Computed values

Ge3SeTe2 [P3m1] by DD-r2SCANH → calculated direct band gap 0.811 eV
ordered Si0.25Ge0.75 [P-4m2] by HSE06 hybrid DFT → calculated direct band gap 1.256 eV
C12H12O4 [C2/m], at 3 GPa by HSE06+D3(BJ) → calculated direct band gap 5.883 eV
TeO2 [Ima2] by HSE06 hybrid DFT → calculated direct band gap 4.010 eV; vs experimental value: TeO2 (alpha-TeO2 (paratellurite), P41212): smallest direct gap 3.79 eV (powder, diffuse reflectance spectroscopy)
Zn2MgCl6 [C2/m] by evGW0@r2SCAN → calculated direct band gap 7.483 eV
Ag3P11 [Cm], (100) biaxial strain, ε = -2% by HSE06 hybrid DFT → calculated direct band gap 1.806 eV, median optical transition energy 4.765 eV
Al3Ga5Se7S [P3m1], at 0.5 GPa by DSH → calculated direct band gap 2.235 eV
rhombohedral MoS2 by r2SCAN+rVV10 → calculated direct band gap 1.798 eV
rock-salt YN [Fm-3m], (110) biaxial strain, ε = +0.8% by QSGW → calculated direct band gap 1.853 eV; vs experimental value: unstrained YN (Fm-3m): smallest direct gap 1.45 eV (powder, optical absorption edge)
ordered Ga0.625Al0.375As [R3m], ordered, space group R3m, 25% unlike pairs by DFT (PBEsol) → calculated direct band gap 0.761 eV
C34H44 [P-1], at 1.5 GPa by HSE06+D3 → calculated direct band gap 2.107 eV
TiHgCu2S2Se2 [Fmm2] by HSE06 hybrid DFT → calculated direct band gap 1.284 eV